Calculated properties

Formula; Symmetry; System; measured; Theory; Remark; Result
Ba3In4Ge2(010) surface; C2/m, no. 12; thickness t = 7.1 Å; -; HISS; -; density of states within about 0.2 eV of the Fermi energy 0.295 states/eV per atom
Ta5Mo; P4/mmm, no. 123; neutral V_{Ta} (site 1 of 3), Mo-rich case, periodic cell with 24 atoms; -; DFT-HSE06; doubtful: it includes the strain energy of another functional's geometry; E_form 3.30 eV
KCuSe; P63/mmc; P substituting for Se, 1 in 8; -; DFT-HSE06; doubtful: a missing or small moment may come from starting with too little spin, or none; "net spin magnetisation per cell 0.000 μ_B; largest single-site spin moment (m_max) 0.000 μ_B"
MnGa12; Im-3; (001) surface, 11.2 Å film; -; DFT-r2SCAN; doubtful; WF 4.21 eV
sodium diselenide(11-20) surface; P6_3/mmc, no. 194; thickness t = 4.7 Å; -; HISS; doubtful: it includes the strain energy of another functional's geometry; surface energy 0.31 J m⁻²
Y2BiTe(11-20) surface; R-3m, no. 166; thickness t = 8.7 Å; -; DFT-r2SCAN; -; "average nearest-neighbor distance 3.052 Å; slab thickness between the outermost nuclei 7.237 Å; min. internuclear distance 2.976 Å"
Co2PdNi5(11-20) surface; R3m, no. 160; thickness t = 5.0 Å; -; PET-OMat-S (machine-learned potential); -; surface energy 2.14 J m⁻²
MgZnSn3O8; Cm, no. 8; neutral Zn_{Sn} (site 2 of 2), 26-atom cell, chemical potentials of the pure elements; -; DFT-r2SCAN; -; E_form 4.53 eV
Zn6Cd2SeTe7; Pmm2; -; -; DFT-r2SCAN; -; avg. distance from Cd to its 4 NNs 2.770 Å
GeAs2Te4; R-3m, no. 166; S_{Ge}, on 1 of 4 sublattice sites; -; MACE-MPA-0 (machine-learned potential); doubtful: it includes the strain energy of another functional's geometry; energy of substitution 1.30 eV
TlPbBr3; Cmcm, no. 63; -; -; DFT-PBEsol; -; "directionally averaged hole effective mass (harmonic mean) 0.651 m₀; Hill-averaged shear modulus G_H 6.36 GPa; E_VRH 17.46 GPa; VRH Poisson's ratio 0.371; polycrystalline longitudinal sound velocity 2.196 km/s"
La3AuAl3Si2; P31m, no. 157; neutral V_{Al}, 27-atom cell, chemical potentials of the pure elements; -; DFT-PBEsol; -; E_form 0.98 eV
post-perovskite magnesium metagermanate; Cmcm, no. 63; Pb_{Ge}, on 1 of 6 sublattice sites; undoped MgGeO3 (Pbca): optical gap = 5.68 eV (polycrystal, 295 K, diffuse reflectance); evGW0@r2SCAN; -; "calculated largest E_g near the Fermi energy 4.213 eV; calculated energy gap between occupied and unoccupied states 4.213 eV"
LaPdGe2Si; -; slab model of the (100) surface, with a thickness of about 11 Å, orientation given in the ordered crystal's own axes; -; DFT-HSE06; -; density of states within about 0.2 eV of the Fermi energy 0.311 states/eV per atom
Fe7Co; I4/mmm; -; -; MEAM (force field); -; incompressibility 185 GPa
TiNbGe(001) surface; I4/mmm, no. 139; thickness t = 14.2 Å; -; DFT-PBEsol; -; surface energy 1.69 J m⁻²
ordered GaAs0.25Sb0.75; P-4m2, no. 115; Al_{Ga} (next to 2 As and 2 Sb), on 1 of 16 sublattice sites; -; DFT-HSE06; doubtful: it includes the strain energy of another functional's geometry; energy of substitution -0.18 eV
Ti16Cu2Ag9; C2/m; close pair; -; EAM (force field); -; pair association energy (negative favors association) 0.066 eV
MgY3Ir3Zn2(010) surface; Amm2, no. 38; thickness t = 6.1 Å; -; PET-MAD-S 1.6 (machine-learned potential); -; surface energy 1.57 J m⁻²
YZr4Ru5; P4/mmm, no. 123; -; -; DFT-r2SCAN; -; density of states within about 0.2 eV of the Fermi energy 0.263 states/eV per atom
Ca2Pt3CuAs4; C222, no. 21; Si_{As} (site 2 of 3), on 1 of 12 sublattice sites; -; DFT-PBEsol; -; energy of substitution -0.53 eV
Y2Pd4GaGe3; C222; Bi substituting for Ge (4-fold site), 1 in 9; -; DFT-HSE06; -; energy of substitution 0.92 eV
FrPbBi(010) surface; Imm2, no. 44; thickness t = 10.8 Å; -; DFT-HSE06; -; "average nearest-neighbor distance 3.423 Å; slab thickness between the outermost nuclei 10.61 Å; min. internuclear distance 3.016 Å"
Mo3Cr4; I4/mmm, no. 139; -; -; v2-sregTM; -; density of states within about 0.2 eV of the Fermi energy 0.713 states/eV per atom